In the lab, TiB (Pnma) shows a cohesive energy of 279 kcal/mol (298 K).
Task: estimate the r2SCAN result for titanium monoboride (Pnma).
Answer: crystal cohesive energy 6.31 eV per atom

Measurements on Fe4LaSb12 (Im-3) find a shear modulus of 57 GPa (skutterudite, 298 K, 99% dense), a Young's modulus of 141 GPa (ultrasound and nanoindentation) and a Poisson's ratio of 0.23 (skutterudite, 298 K, 99% dense).
Task: estimate the r2SCANh result for filled skutterudite Fe4LaSb12 (remark: perhaps far from converged in the k-mesh).
Answer: polycrystalline shear modulus G 54.4 GPa, tensile modulus (isotropic) 127 GPa, isotropic Poisson ratio ν 0.171, elastic tensor component C11 156 GPa, elastic tensor component C12 18.8 GPa and elastic tensor component C13 18.8 GPa